Simulation summary

We ran PBE+D3(BJ) on B3P2N (Imm2) and found that its mean atomic volume is 9.6 Å3/atom.
When Hf₃CN₂ (P3̄m1, No. 164) is calculated with DFT-r2SCAN, the mean atomic volume is 11.9 Å3/atom.
We ran DFT-PBEsol on rock-salt SnAs and found that its mean atomic volume is 23.3 Å3/atom.
We ran DFT-PBE on rock-salt TaC and found that its mean atomic volume is 11.2 Å3/atom. When TaC (Fm-3m) is measured, the volume is 11.04 Å³/atom (diffraction).
We ran DFT-PBE on GaB₂N₂P (P3m1, No. 156) and found that its mean atomic volume is 9.9 Å3/atom.
We ran DFT-PBEsol on 2H-AlN (external pressure of 1.5 GPa) and found that its mean atomic volume is 10.4 Å3/atom. In experiments on AlN (P63mc) at ambient pressure, the volume is 10.43 Å³/atom (diffraction).
We ran DFT (LDA) on β-HGaO₂ and found that its mean atomic volume is 7.6 Å3/atom. In experiments on HGaO2 (Pnma), the volume is 8.21 Å³/atom (303 K, diffraction).
When K₂HgO₂ (I4/mmm, No. 139) is calculated with DFT-r2SCAN, the mean atomic volume is 21.3 Å3/atom. Experimentally, it has a volume of 21.42 Å³/atom (diffraction).
We ran DFT-PBE on BAl2As2Sb (I-4m2) and found that its mean atomic volume is 22.1 Å3/atom.
When white tin (Sn) (+2.4% equibiaxial strain in (001)) is calculated with DFT-PBEsol, the mean atomic volume is 27.6 Å3/atom. In the lab, unstrained Sn (I41/amd) shows a volume of 27.06 Å³/atom (298 K, diffraction).
We ran DFT-PBEsol on α-Hf (-1% equibiaxial strain in (0001)) and found that its mean atomic volume is 21.3 Å3/atom. When unstrained Hf (P63/mmc) is measured, the volume is 22.35 Å³/atom (diffraction).
When ZrSiC₂ (R3m, No. 160) is calculated with DFT-PBEsol, the mean atomic volume is 13.8 Å3/atom.